First-principles data

- C7H8N4Te in P21: rVV10 bulk modulus 8 GPa
- CsCl-type MnPd, -2% biaxial strain in the (111) plane: GGA-PBEsol (remark: not the ground state) volume 14.1 Å³/atom; vs experimental value: unstrained MnPd (Pm-3m): volume 15.63 Å³/atom (diffraction)
- Ag2Br2CdI2 in #1: optB88-vdW volume 35.0 Å³/atom
- epsilon-NTa in #189, +1% uniaxial strain along [1-100]: GGA-PBEsol (remark: doubtful: the average over energy may be far from the value at the Fermi level itself, and can even change the other way) density of states within about 0.2 eV of the Fermi level 0.100 states/eV per atom
- BePbTe4Zn2 in #156: HSE energy of formation -0.42 eV/atom
- CsNaZnS2 in C2/c, -3% uniaxial strain along [100]: GGA-PBEsol volume 25.6 Å³/atom
- Co3Mn3Ni2 in #71, +1% biaxial strain in the (100) plane: PBEsol+DMFT largest lasting moment of a d shell in the paramagnet 3.174 μB, largest instantaneous moment of a d shell 3.423 μB
- Ga4NiPt2Y in #166: r²SCAN+rVV10 volume 16.2 Å³/atom
- Li2ZnTi3O8 in P213, +1.6% biaxial strain in the (001) plane, other dimensions held: GGA-PBEsol lowest optical phonon at the zone centre (negative if imaginary) 83.19 cm⁻¹, mean electronic relative permittivity 4.954, long-wavelength refractive index (mean over directions) 2.226
- Al5Sn3 in #123: GGA-PBEsol energy of formation 0.12 eV/atom
- MnNiTe in #160: OFR2 (remark: doubtful: the gap is so narrow that the bands may be inverted) mean electron mass 0.06 m_e
- Cl6KNaSr2 in #146, -2.4% biaxial strain in the (10-10) plane: PET-OMAD-S (machine-learned potential) volume 29.7 Å³/atom
- NiPdSi in #129: PBEsol+DMFT theoretical band gap 0.00 eV
- C3SiTaV in #156: PET-MAD-S 1.6 (machine-learned potential) elastic constant C44 77.49 GPa, Poisson's ratio (Hill average) 0.290, longitudinal speed of sound in a polycrystal 7.079 km/s, transverse speed of sound in a polycrystal 3.848 km/s, elastic Debye temperature 558.9 K
- SnCd2STe2 in Imm2: r²SCAN energy of formation -0.40 eV/atom
- Ga2SSe2 in #12: AM05 volume 22.1 Å³/atom
- Ga3B3N4As2 in Amm2: SCAN+rVV10 density of states within about 0.4 eV of the Fermi level 0.158 states/eV per atom
- InIrMgZr in #216: HSE energy of formation -0.64 eV/atom
- WPt2S4Te2 in C2/m: PET-OMat-S (machine-learned potential) bulk modulus 25 GPa
- B3Mn2 in #63, spins ferromagnetic: HSE12s theoretical band gap 0.00 eV
- Ag3AsO4 in #15: r²SCAN hole mass (harmonic mean over directions) 1.737 m_e
- Pd2Zn3 in #164, +3% biaxial strain in the (0001) plane: r²SCAN volume 16.6 Å³/atom
- ZnLa2PbO6 in R-3: r²SCAN median energy of the optical transitions 7.625 eV
- 8H-CSi in #186, -2.4% biaxial strain in the (11-20) plane: r²SCAN mean electron mass 0.38 m_e; vs experimental value: unstrained CSi (phase not stated): electron mass 0.6 m_e (mean value)